Simulation summary

compound & space group & experimental value & theory & formation energy [eV per atom] \\
\hline
Cu3TaTeSe2S & Cm & - & HSE06 & -0.62 \\
Ba$_3$SnN & P6$_3$/mmc, no. 194 & - & r²SCANh & -0.72 \\
Ca2InSbN4 & Pmn21 & - & r2SCAN & -0.49 \\
Ba$_2$Tl$_3$Sn & Cm, no. 8 & - & r2SCAN & -0.53 \\
nickel orthotellurate & R3, no. 146 & formation enthalpy -1265 kJ/mol (powder, 298 K, transpiration vapour pressure) & r2SCAN & -1.18 \\
B2 cobalt aluminide & - & formation enthalpy -110 kJ/mol & r2SCAN & -0.54 \\
Fe$_7$Al$_3$ & C2/m, no. 12 & - & r2SCAN & -0.18 \\
TlFeBr$_3$ & Pnma, no. 62 & - & r²SCAN+rVV10 & -0.83 \\
LuFe6Sn6 & P6/mmm & - & r2SCAN & -0.06 \\
Mg$_2$Cd$_2$TeSe$_3$ & P$\bar{4}$m2, no. 115 & - & r²SCAN+rVV10 & -1.02 \\
Th$_2$AlH$_4$ & I4/mcm, no. 140 & - & r2SCAN & -0.51 \\
ZrRhCu & Pnma, no. 62 & - & r2SCAN & -0.53 \\